Crystal, Space group, Theory, Volume [Å³ per atom], experiment
tetragonal SnMnSr, No. 129, r2SCAN, 28.1, volume = 28.01 Å³/atom (diffraction)